Within rev-vdW-DF2, Hf2Sn3S4Se6 in P3m1 (biaxially strained by -0.75% in the (0001) plane) is found to have a V/N of 24.3 Å³/atom. Fe2Ni3Cu in P4/mmm (biaxially strained by -0.75% in the (110) plane) was studied in DFT (PBEsol), where its V/N equals 10.7 Å³/atom. Y2C3 in I-43d (at 16 GPa) was studied in DFT (PBEsol), where its V/N equals 12.2 Å³/atom. NiTa2Se6 in C2/m was studied in rVV10, where its V/N equals 22.6 Å³/atom. Na2MnI6 in Fm-3m was studied in DFT (r2SCAN), where its V/N equals 38.0 Å³/atom. anatase TiO2 in I41/amd (under uniaxial strain of -1.5% in the [100] direction) was studied in MS0, where its V/N equals 11.5 Å³/atom. Measurements on unstrained TiO2 (I41/amd) find a volume of 11.35 Å³/atom (298 K, diffraction). Within DFT (PBEsol), Hf5CN4 in R-3m is found to have a V/N of 11.6 Å³/atom. Within hybrid DFT (HSE06), Cr2NiAu in P4/mmm (remark: doubtful) is found to have a V/N of 15.3 Å³/atom. Within HSE06+D3, BSe in R-3m is found to have a V/N of 16.4 Å³/atom. Within hybrid DFT (HSE06), Mg2In4AlZnSn4 in I222 (biaxially strained by -1% in the (010) plane) is found to have a V/N of 24.7 Å³/atom. SrTa2O6 in P4/mmm (biaxially strained by +1% in the (001) plane) was studied in PET-OMAD-S (machine-learned potential), where its V/N equals 13.9 Å³/atom. Experimentally, unstrained SrTa2O6 (Pnma) has a volume of 13.12 Å³/atom (diffraction). Within PET-OMAD-S (machine-learned potential), Ag4B4TeSSe6 in P1 is found to have a V/N of 18.7 Å³/atom. C4H5Cl3O3 in P-1 (at 6 GPa) was studied in HSE06+D3, where its V/N equals 9.9 Å³/atom. LiTaO3 in R-3c was studied in r2SCANh, where its V/N equals 10.6 Å³/atom. Experiment gives LiTaO3 (R3c) a volume of 10.57 Å³/atom (293 K, diffraction). AlAuB4 in P6/mmm was studied in CHGNet 0.3.0 (machine-learned potential) (remark: doubtful: it relaxed to a cell whose proportions differ from the given one's by over 8%), where its V/N equals 10.0 Å³/atom. BaPb2Nb2O8 in R3m was studied in SevenNet-l3i5+D3(BJ) (machine-learned potential), where its V/N equals 17.2 Å³/atom.